With PBEsol, we obtain for hexagonal close-packed lutetium (-1.5% [11-20] uniaxial strain) an atomic volume of 27.3 Å3/atom. Measurements on unstrained Lu (P63/mmc) find a volume of 29.50 Å³/atom (diffraction).

Calculations on C<sub>6</sub>H<sub>8</sub>Cl<sub>6</sub>Cu<sub>2</sub>N<sub>4</sub> (P-1, triclinic) (-1.6% equibiaxial strain in (001)) with rVV10 (remark: not the ground state) yield an atomic volume of 12.8 Å3/atom. In experiments on unstrained C6H8Cl6Cu2N4 (P-1), the volume is 13.16 Å³/atom (293 K, diffraction).

Calculations on β-magnesium silicide (+2.4% [111] uniaxial strain) with optB88-vdW yield an atomic volume of 21.6 Å3/atom. In the lab, unstrained Mg2Si (Fm-3m) shows a volume of 21.22 Å³/atom (diffraction).

Calculations on RbAgC<sub>2</sub> (P4<sub>2</sub>/mmc, tetragonal) with PBEsol+D3 yield an atomic volume of 25.6 Å3/atom.

Calculations on Fe<sub>3</sub>Al<sub>4</sub> (I4/mmm, tetragonal) with r2SCAN+rVV10 yield an atomic volume of 12.9 Å3/atom.

With LDA, we obtain for PbSn<sub>2</sub>MgS<sub>4</sub> (P2/m, monoclinic) an atomic volume of 22.7 Å3/atom.

With PBEsol, we obtain for Cd<sub>2</sub>Zn<sub>4</sub>STe<sub>2</sub>Se<sub>3</sub> (Cm, monoclinic) (-1% equibiaxial strain in (001)) an atomic volume of 25.1 Å3/atom.

With SevenNet-0 (machine-learned potential), we obtain for Ba2SrTi3O9 (Cm) an atomic volume of 13.1 Å3/atom.

Calculations on Cr2Te2BrI (Pmm2) (spins ferromagnetic) with r2SCAN+rVV10 yield an atomic volume of 28.3 Å3/atom.

Calculations on In<sub>6</sub>P<sub>4</sub>AsSb (P3m1, trigonal) (-2% equibiaxial strain in (0001)) with PET-MAD-S 1.6 (machine-learned potential) yield an atomic volume of 26.8 Å3/atom.

Calculations on NiAu8 (I4/mmm) (+2% uniaxial strain along [100]) with r²SCAN yield an atomic volume of 16.9 Å3/atom.

Calculations on Ba<sub>2</sub>SbSnAs (P2<sub>1</sub>/m, monoclinic) with PET-OMat-S (machine-learned potential) yield an atomic volume of 40.1 Å3/atom.